Computed values

| Crystal | Space group | Case | Functional | Remark | Result | measured |
|---|---|---|---|---|---|---|
| cubic LiSc2Ir | Fm-3m | - | r²SCAN | - | density 6.93 g/cm³; energy above competing phases -30 meV/atom; cohesive energy 4.88 eV/atom; states at Fermi level 0.59 per eV per atom | - |
| rhombohedral Ga2O3 | R3m | - | r²SCAN+rVV10 | - | calculated least direct gap 2.72 eV | Ga2O3 (β, C2/m): smallest direct gap 4.9 eV (ARPES) |
| tetragonal GeP | I4mm | - | r²SCAN | - | width of the hyperbolic range of photon energy 0.70 eV; chroma C* 10; lightness L* 75; redness a* 6; yellowness b* -8; least plasma energy over polarisations 3.12 eV | - |
| rhombohedral Y2GeBr2 | R-3m | - | HSE06 | - | calculated least direct gap 1.05 eV | - |
| Ca5Au2Cd | I4/mcm | - | r²SCAN+rVV10 | - | highest plasma frequency of any direction 3.26 eV; difference between the highest and the lowest plasma frequency 0.33 eV | - |
| trigonal Al(TeO3)F | P3 | - | r²SCAN | - | formation energy -2.3 eV/atom | - |
| tetragonal LiLaO2 | P4/mmm | - | r²SCAN+U | - | calculated least direct gap 1.47 eV | - |
| hexagonal HfBeZn | P-6m2 | - | r²SCAN | - | density 9.46 g/cm³; cohesive energy 4.11 eV/atom; states at Fermi level 0.198 per eV per atom | - |
| rhombohedral ZrVO3(PO4) | R-3 | - | r²SCAN | - | volume 16 Å³/atom | - |
| BaSn(BO3)2 | R-3 | - | r²SCAN | - | calculated band gap 4.6 eV | - |
| Al2O3 | Pbcn | - | r²SCAN | without LO-TO splitting | highest zone-center phonon 814 cm-1 | Al2O3 (corundum, R-3c): highest zone-centre phonon 751 cm⁻¹ (ceramic, Raman backscattering) |
| monoclinic ZrSeS2 | Pm | temperature: 300 | Boltzmann equation in r²SCAN+rVV10 | - | mean lattice thermal conductivity at 300 K by the Boltzmann equation in r2SCAN 2.95 W/(m K); lattice thermal conductivity in its worst direction at 300 K by the Boltzmann equation in r2SCAN 0.45 W/(m K); ratio of the lattice thermal conductivity in r2SCAN with dispersion forces at 300 K in the best direction to that in the worst 11.9; mean width of the phonons, as a share of their frequency, in r2SCAN with dispersion forces at 300 K 2.5 %; share of the lattice thermal conductivity that is tunnelling between modes at 300 K by the Boltzmann equation in r2SCAN 5 % | - |
| ThRu2B2C | I4/mmm | - | r²SCAN | - | density 10.09 g/cm³; energy above competing phases 101 meV/atom; cohesive energy 6.86 eV/atom; states at Fermi level 0.69 per eV per atom | - |
| LiGe2N3 | Cmc21 | - | r²SCAN | - | formation energy -0.4 eV/atom | - |
| hexagonal Be2AlF7 | P63/m | - | r²SCAN+rVV10 | - | static dielectric constant 3 | - |
| rhombohedral SrPt2Ga | R-3m | - | PBEsol | - | magnetic moment 0.0 μB/atom | - |
| tetragonal KBaCo2O4 | I-4 | - | r²SCAN+U | - | volume 15 Å³/atom | - |
| rhombohedral Th3ScPb3Bi | R3m | - | r²SCAN with the coupling to phonons | - | Sommerfeld coefficient γ in r2SCAN 4.63 mJ/(mol K²) | - |
| tetragonal SrNbO3 | - | - | PBEsol, at 300 K with vibrations | - | volume at 300 K with vibrations by PBEsol 13.05 Å³ per atom | SrNbO3 (Pnma): volume 13.07 Å³/atom (diffraction) |
| cubic Li2CaIn | Fm-3m | - | PBEsol, Reuss's bound at 300 K | - | Reuss bulk modulus at 300 K by PBEsol 26.9 GPa | - |
| orthorhombic Y3In5 | Cmcm | - | r²SCAN | - | root-mean-square Fermi velocity 4.60 10⁵ m/s | - |
| KAsF6 | P-1 | - | r²SCAN+rVV10 | - | formation energy -2.7 eV/atom | - |
| Mg3ZnO4 | Pmn21 | - | r²SCAN, averaged at 300 K | - | mean hole mass 3.16 mₑ | - |
| triclinic NaIn(OH)4 | P1 | - | PBEsol | - | formation energy -1.3 eV/atom | - |